First-principles data

Within HSEsol, AgSn2 (Fm-3m, #225) ((111) in-plane biaxial strain of +0.8%) (remark: without LO-TO splitting) is found to have an ω_max(Γ) of 126 cm⁻¹.
Within PET-OMat-S+D3(BJ) (machine-learned potential), Ba2SrSb2 (P-3m1, #164) (remark: without LO-TO splitting) is found to have an ω_max(Γ) of 119 cm⁻¹.
Within PBEsol, Nb3CoAl3Ga2 (P-62m, #189) (remark: without LO-TO splitting) is found to have an ω_max(Γ) of 361 cm⁻¹.
K2AlH5 (P4/mmm, #123) was studied in PBEsol (remark: without LO-TO splitting), where its ω_max(Γ) equals 1513 cm⁻¹.
In5GaAsPSb4 (Cm, #8) (-0.5% [100] uniaxial strain) was studied in r2SCAN (remark: without LO-TO splitting), where its ω_max(Γ) equals 295 cm⁻¹.
Within PBEsol, TiMo7 (P4/mmm, #123) (remark: without LO-TO splitting) is found to have an ω_max(Γ) of 297 cm⁻¹.
Within r2SCAN, CaTiN2 (I-42d, #122) (remark: without LO-TO splitting) is found to have an ω_max(Γ) of 810 cm⁻¹.
Within MACE-MPA-0 (machine-learned potential), CsLiS (P-6m2, #187) (remark: without LO-TO splitting) is found to have an ω_max(Γ) of 339 cm⁻¹.
periclase (MgO) (+1.6% [110] uniaxial strain) was studied in r2SCAN (remark: without LO-TO splitting), where its ω_max(Γ) equals 417 cm⁻¹. Measurements on unstrained MgO (rocksalt, Fm-3m) find a highest zone-centre phonon of 401 cm⁻¹ (powder, IR absorption).
IrPt2Al2 (P-3m1, #164) (at p = 10 GPa) was studied in HSE06 (remark: without LO-TO splitting), where its ω_max(Γ) equals 390 cm⁻¹.
Within HSE06, Sn2Se (P6_3/mmc, #194) (remark: without LO-TO splitting) is found to have an ω_max(Γ) of 141 cm⁻¹.
Within HSE06, AgHgAlTe3 (Cm, #8) (remark: without LO-TO splitting) is found to have an ω_max(Γ) of 327 cm⁻¹.
Cu2SnS3 (Imm2, #44) (at p = 3 GPa) was studied in PET-OMAD-S (machine-learned potential) (remark: without LO-TO splitting), where its ω_max(Γ) equals 357 cm⁻¹.
Within MACE-MPA-0 (machine-learned potential), SrZrSb (I4/mmm, #139) (remark: without LO-TO splitting) is found to have an ω_max(Γ) of 139 cm⁻¹.
Zr5VAu2 (P-4m2, #115) was studied in PET-OMat-S (machine-learned potential) (remark: not the ground state; without LO-TO splitting), where its ω_max(Γ) equals 241 cm⁻¹.
AlB2-type CrB2 (P6/mmm) (+1.5% biaxial strain in the (11-20) plane) was studied in MACE-MPA-0 (machine-learned potential) (remark: without LO-TO splitting), where its ω_max(Γ) equals 908 cm⁻¹.